ZrNiCu4 [F-43m], neutral antisite Ni on the Cu sublattice, 24-atom cell / HISS / density of states within about 0.4 eV of the Fermi energy: 0.338 states/eV per atom
Zr2Ti2BiSb [I4mm] / DFT-PBEsol / C33: 193.6 GPa / C44: 27.78 GPa / isotropic Poisson ratio (VRH): 0.340 / longitudinal wave velocity of the polycrystalline aggregate: 4.646 km/s / polycrystalline transverse sound velocity: 2.288 km/s / elastic-constant Debye temperature TD: 279.1 K
Sc5Co4Ga [P4/mmm], (110) surface, 6.6 Å film / DFT-PBEsol / E_vac − EF: 4.00 eV
ilmenite-type lithium niobate / DFT-PBEsol / C44: 21.67 GPa / isotropic Poisson ratio (VRH): 0.304 / longitudinal wave velocity of the polycrystalline aggregate: 5.643 km/s / polycrystalline transverse sound velocity: 2.993 km/s / elastic-constant Debye temperature TD: 447.5 K; vs experiment: LiNbO3 (R3c): Poisson's ratio 0.25, longitudinal speed of sound 6.57 km/s (acoustic velocity for backward Brillouin scattering), transverse speed of sound 3600 m/s (single crystal, quasi-shear wave, about 5 deg from Z axis in Y-Z plane), Debye temperature 503 K (diffraction, niobium-rich crystal, X-ray Debye-Waller factor)
(010) CoNiAs surface [Pnma], 3.5 Å film / MACE-MPA-0 (machine-learned potential) / E_surf: 1.35 J/m²
ordered FeSi0.5Ge0.5 [P4/mmm] / DFT-PBEsol (remark: doubtful) / density of states within about 0.4 eV of the Fermi energy: 0.528 states/eV per atom
TiCuB [Cmcm], (001) surface, 7.5 Å film / DFT-PBEsol / density of states within about 0.2 eV of the Fermi energy: 0.530 states/eV per atom
(100) TaW4 surface [I4/m], 17.8 Å film / EAM (force field) / E_surf: 2.79 J/m²
PbSn3S4 [Pm], neutral interstitial Pb, 32-atom cell / hybrid DFT (HSE06) / theoretical widest band gap in the vicinity of the Fermi level: 0.915 eV / theoretical electronic gap between occupied and empty levels: 0.000 eV
AgCo4MnTe2Se6 [R3m] / hybrid DFT (HSE06) / theoretical band gap Eg: 0.00 eV
FePd5 [Cmmm], (010) surface, 11.4 Å film / PBEsol+DMFT / largest local d moment surviving at long times in the paramagnet: 3.029 μB / maximum instantaneous local moment of a d shell: 3.131 μB
In3Ga2ScN6 [Pmm2] / MACE-MPA-0 (machine-learned potential) / bulk modulus: 129 GPa
(100) NbPt3 surface [Pmmn], 9.1 Å film / hybrid DFT (HSE06) (remark: doubtful: it includes the strain energy of another functional's geometry) / E_surf: 2.01 J/m²
(11-20) LiBeAs surface [P63mc], 7.7 Å film / rev-vdW-DF2 / electron affinity χ: 3.28 eV
wurtzite InAs [P63mc], Ga substituting for In, 1 in 18 / r²SCAN+rVV10 / substitution energy: -0.02 eV
(101) Ra2TeH2 surface [I4/mmm], 12.7 Å film / DFT-PBEsol / E_surf: 0.49 J/m²
ScMnPt2 [I4/mmm], (100) surface, 6.1 Å film / vdW-DF / total magnetic moment per atom: 1.06 μB/atom
VWN2 [P3m1], neutral W vacancy defect (site 3 of 3), 48-atom cell, from the pure elements / DFT-PBEsol / E_form: -0.75 eV
Co3Cu [Pmmn] / DFT-PBEsol / isotropic Poisson ratio (VRH): 0.312 / longitudinal wave velocity of the polycrystalline aggregate: 6.087 km/s / polycrystalline transverse sound velocity: 3.179 km/s / elastic-constant Debye temperature TD: 481.5 K
CsB3H3 [Fm-3m] / DFT (r2SCAN) / lattice constant a: 9.564 Å; vs experiment: a = 9.564 Å (diffraction)
(110) Cs3Au2Br surface [P4/mmm], 8.9 Å film / DFT (r2SCAN) / valence band maximum below the vacuum level: 4.19 eV
Ti2RhPtCu2Al2 [P-4m2], neutral Rh-on-Al antisite, 32-atom cell / DFT (r2SCAN) / density of states within about 0.4 eV of the Fermi energy: 0.591 states/eV per atom
YPd3Au4 [Immm], (100) surface, 7.9 Å film / r²SCAN+SOC / E_vac − EF: 4.48 eV
Co3GaAl2 [P4/mmm] / MACE-MPA-0 (machine-learned potential) (remark: without LO-TO splitting) / maximum zone-center phonon frequency (no LO-TO splitting): 359 cm⁻¹
kusachiite (copper bismuth oxide) / HSEsol (remark: not the ground state) / largest local magnetic moment (spin contribution): 0.700 μB; vs experiment: ordered moment 0.85 μB (for Cu, by neutron diffraction)
BaCeI4 [C2/c] / DFT-PBEsol (remark: doubtful) / unit cell dimension c: 7.300 Å; vs experiment: c = 7.352 Å (single crystal, single-crystal X-ray diffraction, on the paper's own axes)
MgYTl, (10-10) surface slab, about 13 Å thick, with Au for the outermost Tl / DFT (LDA) / density of states within about 0.2 eV of the Fermi energy: 0.486 states/eV per atom
(001) MgB2C2 surface [Pnnm], 6.9 Å film / PBEsol+D3(BJ) (remark: doubtful: it includes the strain energy of another functional's geometry) / E_surf: 3.13 J/m²
HfAgGe2 [P4/nmm], substitutional Al impurity at the Ge site (next to 4 Ge and 4 Hf), 1 in 16 / hybrid DFT (HSE06) / density of states within about 0.4 eV of the Fermi energy: 0.345 states/eV per atom
(010) Ti4In surface [Immm], 3.9 Å film / DFT (r2SCAN) / E_vac − EF: 3.61 eV
Ta2NbWS8 [P-6m2], neutral antisite Nb on the Ta sublattice, 36-atom cell / mBEEF / density of states within about 0.4 eV of the Fermi energy: 0.494 states/eV per atom
Al7P4As3 [C2], Sn substituting for P (site 2 of 2), 1 in 8 / PBEsol+D3 (remark: doubtful) / net spin magnetisation per cell: 0.018 μB / largest local magnetic moment (spin contribution): 0.005 μB